Calculated properties

Ga2Al2N3Sb [Cmm2] | HSE06 | density of states within about 0.2 eV of the Fermi level: 0.124 states/eV per atom
Ta3Pd [Pm-3n] | MS2 | volume: 16.9 Å³/atom
Be2Zn3S4Se [I-4m2], shear strain of +3.6% between the [100] and [001] directions | LDA | calculated smallest direct gap: 2.507 eV
wurtzite ZnO [P63mc], -1% uniaxial strain along [11-20] | PBEsol (remark: without LO-TO splitting) | highest zone-center phonon frequency: 533 cm-1; vs measured: unstrained ZnO (P63mc): highest zone-centre phonon 551.7 cm⁻¹ (single crystal, 10 K, inelastic neutron scattering)
AlSiCN [P3m1] | PET-OMAD-S (machine-learned potential) | elastic constant C44: 111.5 GPa | Poisson's ratio (Hill average): 0.218 | Vickers hardness (empirical estimate): 20.78 GPa | longitudinal speed of sound in a polycrystal: 10.88 km/s | transverse speed of sound in a polycrystal: 6.532 km/s | elastic Debye temperature: 984.5 K
InAlSb2 [R3m], with the lattice vectors of InGaSb2 | r2SCAN | lowest optical phonon at the zone centre (negative if imaginary): 31.04 cm⁻¹
tungsten trisulfide (WS3) [P4/nmm] | HSE06 (remark: doubtful: it relaxed to a cell whose proportions differ from the given one's by over 8%) | volume: 32.5 Å³/atom
LaAgZnAs2 [P3m1] | PET-MAD-S 1.6 (machine-learned potential) | volume: 22.7 Å³/atom